Q: What does HSE06+BSE give for LaYO3 (space group P-6m2, No. 187) (+1.6% biaxial strain in the (0001) plane, other dimensions held)?
A: The BSE refractive index at 589 nm is 1.926.

Task: estimate the DFT (r2SCAN) result for Nb2AuAl3 (space group R-3m, No. 166) (on the lattice of Nb2NiAl3).
Answer: average distance from each atom to its closest neighbor 2.579 Å and average Au-site bond length (6 nearest neighbors) 2.457 Å

Task: estimate the EAM (force field) result for WTa5Ti2 (space group P-4m2, No. 115) (remark: without LO-TO splitting).
Answer: maximum zone-center phonon frequency (no LO-TO splitting) 225 cm-1

Task: estimate the DFT-PBEsol result for FeSi-type PtAl (-2.4% uniaxial strain along [001]).
Answer: mean density of states in a window of roughly ±0.2 eV centred on E_F 0.197 states/eV per atom, strain energy 6.421 meV atom⁻¹ and uniaxial stress (tension positive) -5.872 GPa

Task: estimate the DFT (r2SCAN) result for Ga2AlNAs2 (space group P-3m1).
Answer: V/N 15.4 Å3/atom

Q: What does DFT-PBEsol give for Au2CdPbS4 (space group Pmn2_1, No. 31) (remark: doubtful: the gap is so narrow that the bands may be inverted)?
A: The electron effective mass m* is 0.63 m_0.

Task: estimate the r²SCAN-L result for CaCdPH (space group P6_3mc, No. 186).
Answer: electron effective mass m* 0.50 m_0

Task: estimate the PET-OMat-S (machine-learned potential) result for Hg2PbSiAs4 (space group I-42m, No. 121).
Answer: G_H 19.17 GPa, Hill-averaged Young's modulus 51.03 GPa, elastic constant C11 67.94 GPa, elastic constant C12 43.16 GPa, elastic constant C13 41.18 GPa and elastic constant C33 65.61 GPa

Q: What does GFN1-xTB (tight binding) give for willemite-II Si3N4 (space group I-43d) (+1.5% biaxial strain in the (001) plane)?
A: The calculated E_gap is 4.42 eV.
When unstrained Si3N4 (amorphous) is measured, the band gap is 5.0 eV (stoichiometric).

Q: What does MACE-MPA-0 (machine-learned potential) give for Ni7AlGe2 (space group I4/mmm, No. 139) (-0.75% biaxial strain in the (001) plane)?
A: The V/N is 12.7 Å3/atom.

Task: estimate the OFR2 result for L12 PdCu3 (space group Pm-3m, No. 221) (+0.75% uniaxial strain along [110]).
Answer: V/N 12.2 Å3/atom
When unstrained PdCu3 (Pm-3m) is measured, the volume is 12.56 Å³/atom (diffraction).

Task: estimate the vdW-DF3-opt2 result for Ca2SiO4 (space group I4/mmm, No. 139) (at 16 GPa).
Answer: V/N 9.8 Å3/atom
When Ca2SiO4 (P21/c) at ambient pressure is measured, the volume is 12.32 Å³/atom (diffraction).

Q: What does CHGNet 0.3.0 (machine-learned potential) give for NiGeO3 (space group Cmcm, No. 63)?
A: The min. optical phonon freq. at Γ (imag. as negative) is 59.55 cm-1.

Task: estimate the HLE17 result for Y4HfRh5 (space group P4/mmm, No. 123) (+1% uniaxial strain along [001]).
Answer: mean density of states in a window of roughly ±0.2 eV centred on E_F 0.503 states/eV per atom

Q: What does DFT-PBEsol give for B7N5P2 (space group R3m, No. 160)?
A: The ΔH_f is -0.67 eV/atom.

Q: What does DFT-PBEsol give for hcp Ni (space group P6_3/mmc, No. 194) (-1% biaxial strain in the (10-10) plane) (remark: without LO-TO splitting)?
A: The maximum zone-center phonon frequency (no LO-TO splitting) is 317 cm-1.

Task: estimate the hybrid DFT (HSE06) result for KNaSr2Cl6 (space group R3) (+0.75% uniaxial strain along [11-20]).
Answer: mean strain normal to the load axis -0.285 %

Q: What does PBEsol+U+D3(BJ) give for Ag2CuF4 (space group Cmce, No. 64) (-0.5% biaxial strain in the (001) plane)?
A: The highest spin moment of any atom is 0.723 μ_B.

Q: What does r²SCAN+rVV10 give for C16H11ClO (space group P1, No. 1) (+0.75% uniaxial strain along [010])?
A: The reciprocal of the direction-averaged inverse hole effective mass is 2.584 m_0, the strain energy is 0.013 meV atom⁻¹ and the uniaxial stress (tension positive) is 0.073 GPa.

Q: What does hybrid DFT (HSE06) give for Ga2As2Se3Te3 (space group P2/m, No. 10) (+1% uniaxial strain along [010], other dimensions held)?
A: The mean density of states in a window of roughly ±0.2 eV centred on E_F is 0.222 states/eV per atom.

Q: What does PET-OMat-S (machine-learned potential) give for YNi2O6 (space group P-31m, No. 162)?
A: The elastic constant C44 is 74.89 GPa, the ν_VRH is 0.329, the longitudinal wave velocity of the polycrystalline aggregate is 6.763 km s⁻¹, the transverse acoustic velocity v_T in polycrystalline form is 3.413 km s⁻¹ and the Θ_D (elastic) is 511.1 K.

Q: What does DFT-PBEsol give for Si7Ge2Sn5 (space group R3m, No. 160) (at 2 GPa)?
A: The V/N is 24.6 Å3/atom.

Task: estimate the DFT (r2SCAN) result for CdCu (space group P4/mmm, No. 123).
Answer: V/N 15.7 Å3/atom

Task: estimate the PET-OMat-S (machine-learned potential) result for Pt7Ge (space group Fm-3m, No. 225) (+1% uniaxial strain along [110]).
Answer: V/N 15.6 Å3/atom

Q: What does hybrid DFT (HSE06) give for RuIn3 (space group P4_2/mnm, No. 136) (-0.75% biaxial strain in the (110) plane)?
A: The calculated smallest valence-to-conduction band gap at the same k-point is 1.077 eV, the strain energy is 1.850 meV atom⁻¹ and the mean in-plane normal stress in the tension-positive convention is -1.417 GPa.

Q: What does SCAN give for La2Ni4ZnGa3 (space group P-4m2, No. 115)?
A: The mean density of states in a window of roughly ±0.2 eV centred on E_F is 0.784 states/eV per atom.

Q: What does vdW-DF-cx give for La3RuSn (space group Pm-3m, No. 221) (at 1 GPa)?
A: The V/N is 30.9 Å3/atom.

Task: estimate the DFT-PBEsol result for Sc3IrO6 (space group R-3, No. 148) (+1% biaxial strain in the (0001) plane).
Answer: reciprocal of the direction-averaged inverse hole effective mass 2.424 m_0, strain energy 1.322 meV atom⁻¹ and mean in-plane normal stress in the tension-positive convention 1.930 GPa

Q: What does DFT (LDA) give for TiMoCo (space group P3m1, No. 156)?
A: The magnetic moment per atom is 0.13 μB per atom.

Q: What does DFT (r2SCAN) give for Y3Cu3AlIn2 (space group Ama2)?
A: The ΔH_f is -0.50 eV/atom.

Task: estimate the DFT-PBEsol result for RuZrNbN2 (space group R3m, No. 160) (-1% uniaxial strain along [0001]).
Answer: mean density of states in a window of roughly ±0.2 eV centred on E_F 0.572 states/eV per atom, strain energy 1.403 meV atom⁻¹ and uniaxial stress (tension positive) -3.506 GPa

Task: estimate the DFT (LDA) result for Ca3Zn2As4 (space group C2/m, No. 12).
Answer: V/N 20.7 Å3/atom